Calculated properties

DD-r²SCANH run on monoclinic LiAl3B2O8 in P2_1/c finished: smallest vertical gap relative to the band gap Eg, both from DD-r2SCANH = 0.00 eV
HSE run on tetragonal SrSiAs2 in I-42d finished: theoretical Eg (direct) = 1.71 eV
HSE run on tetragonal Ac2O2Te in I4/mmm finished: theoretical Eg (direct) = 3.07 eV
VASP (HSE06) run on ⅔ H + ⅓ As on Si(111) finished: ionization potential = 5.20 eV, EA = 4.03 eV
r²SCAN run on hexagonal LaRh6Si4 in P-6m2 finished: E_f = -1.03 eV atom⁻¹
HSE06 defect energies in mass action run on Al-doped 4H-SiC (10^19.6 cm⁻³) grown at 1700 °C with an anion share of 0.8 finished: log₁₀(p/cm⁻³) = 18.42, log10 concentration at the solubility limit (at./cm³) = 19.61, chemical potential excess over saturation = -0.00362 eV
r²SCAN run on tetragonal LiSrSF in P4/nmm finished: average volume per atom = 17.5 Å3/atom
r²SCAN+rVV10 run on NaCl-type SnSe finished: average volume per atom = 26.8 Å3/atom; vs observed: volume = 27.27 Å³/atom (diffraction)